First-principles data

zinc telluride (F-43m, #216), (110) surface plane, 13.1 Å film
functional: HSE06@PBE
calculated Eg: 2.30 eV
observed: bulk ZnTe (F-43m): band gap = 2.39 eV (2 K)

CuPt-ordered Ga2PAs (R3m), (11-20) surface, 4.0 Å film
functional: GGA-PBE
calculated Eg: 1.76 eV
observed: bulk GaP0.5As0.5 (alloy, F-43m): band gap = 2.05 eV